formula & symmetry & case & method & remark & result & expt. \\
\hline
(110)-oriented monoclinic Co$_2$Mn$_5$ surface & C2/c & film thickness 7.9 Å & PBEsol & doubtful & magnetic moment 0.04 μB/atom & - \\
(11$\bar{2}$0)-oriented trigonal Ga$_4$NP$_2$Sb surface & P3m1 & film thickness 7.6 Å & r2SCAN+D3(BJ)-ATM & - & electron affinity 4.02 eV & - \\
(110)-oriented tetragonal Ru$_3$GeSi$_2$ surface & P4/mmm & film thickness 6.2 Å & r²SCAN & - & surface energy 1.61 J/m2 & - \\
Cu$_2$Ag$_2$TeO$_6$ & - & (010)-oriented film, ~9 Å thick, indexed on the ordered crystal's axes, outermost Cu replaced by Zn & BEEF-vdW & - & largest spin moment on one atom 0.552 μB & - \\
orthorhombic ordered ZnSn$_{0.5}$Ge$_{0.5}$N$_2$ & Pmn2$_1$ & S replacing N (site 1 of 3), sublattice concentration 1/16 & r²SCAN & - & computed widest gap near the Fermi level 0.846 eV; computed gap between filled and empty levels 0.000 eV & - \\
(11$\bar{2}$0)-oriented trigonal BiCuAuIn surface & P3m1 & film thickness 4.3 Å & r2SCAN+SOC & doubtful: it includes the strain energy of another functional's geometry & surface energy 0.64 J/m2 & - \\
(11$\bar{2}$0)-oriented trigonal Sn$_2$Ir$_2$Mg surface & P$\bar{3}$m1 & film thickness 8.9 Å & vdW-DF-cx & - & work function 4.45 eV & - \\
triclinic Pb$_{12}$Mg$_3$Te$_2$S$_{10}$Se$_3$ & P1 & long dopant–dopant distance & r2SCAN+SOC & - & computed widest gap near the Fermi level 0.491 eV; computed gap between filled and empty levels 0.491 eV & - \\
TiCrP & P-62m & - & r²SCAN & - & density 5.734 g/cm³; mean distance to the nearest neighbour 2.395 Å; lattice constant a 6.378 Å; lattice constant c 3.227 Å; mean distance from Ti to its 11 nearest neighbours 2.654 Å & a = 6.4, c = 3.29 Å (diffraction) \\
monoclinic CdCa$_2$I$_6$ & C2/m & 2D slab, 3 layers thick & HISS & - & computed smallest direct gap 4.073 eV & - \\
rhombohedral gallium(II) sulfide & R$\bar{3}$m & Al replacing S, sublattice concentration 1/26 & r2SCAN+rVV10 & - & computed widest gap near the Fermi level 1.055 eV; computed gap between filled and empty levels 0.000 eV & GaS (3-layer polytype, R-3m): band gap 2.55 eV (film, room-temperature photoluminescence) \\
hexagonal tungsten carbide & - & Si replacing C, doped with 25% silicon & optB88-vdW & - & density of states within about 0.4 eV of the Fermi level 0.266 states/eV per atom & - \\
triclinic CrGe$_2$F$_6$ & P$\bar{1}$ & 2D slab, 2 layers thick & HISS & - & electron affinity 1.57 eV & - \\
PbRuTeO6 & P312 & (11-20) surface, 10.5 Å film & PBEsol & - & largest spin moment on one atom 1.104 μB & - \\
TaPd & P4/nmm & (110) surface, 11.6 Å film & r²SCAN & - & work function 4.58 eV & - \\
tetragonal In$_2$PdIrBa & P4/nmm & neutral In on the Ir site, 30-site supercell & r²SCAN & - & density of states within about 0.4 eV of the Fermi level 0.539 states/eV per atom & - \\
2H-tungsten disulfide & - & Te replacing W, sublattice concentration 1/8 & rVV10 & - & substitution energy 5.93 eV & - \\
tetragonal Au$_3$MnTi$_4$ & P4/mmm & - & r2SCAN+SOC & - & density of states within about 0.4 eV of the Fermi level 0.714 states/eV per atom; largest spin moment on one atom 0.731 μB; largest orbital moment on one atom, in size 0.005 μB & - \\
tetragonal Ni$_4$La$_2$MgSb$_3$ & P$\bar{4}$m2 & neutral vacancy on the Sb sublattice (4-fold site), 30-atom supercell, elemental reference states & PET-OMat-S (machine-learned potential) & - & formation energy 3.59 eV & - \\
La2PtAl6Si4 & R-3m & (10-11) surface, 10.8 Å film & r²SCAN & - & computed band gap 0.00 eV & - \\
(100)-oriented tetragonal Co$_2$RuTa surface & I4/mmm & film thickness 5.5 Å & HISS & - & work function 4.50 eV & - \\
(110)-oriented monoclinic BiSO$_3$F surface & P2$_1$/m & film thickness 7.6 Å & TASK & - & electron affinity 1.89 eV & - \\
tetragonal Pd$_9$PtNb$_2$ & P4/mmm & neutral Pt on the Nb site, 24-atom supercell, elemental reference states & PBEsol & doubtful & formation energy 1.62 eV & - \\
cubic In$_3$Ho & Pm$\bar{3}$m & - & HSE06 & - & computed band gap 0.00 eV & - \\